DFT results

O'3-sodium nickel dioxide (space group C2/m) by r2SCAN => min. O–1NN distance 1.900 Å, d_max from O to its first coordination shell 1.900 Å
zinc-blende cadmium(II) selenide by LAK => V/N 30.4 A^3/atom; vs measured: CdSe (P63mc): volume 28.05 Å³/atom (diffraction)
Ag14Mn2O9 (space group P3) by PBE+U => magnetic moment 0.00 μB per atom
GaInO3 (space group R3c) by mBJ => electron effective mass m* 0.29 m_0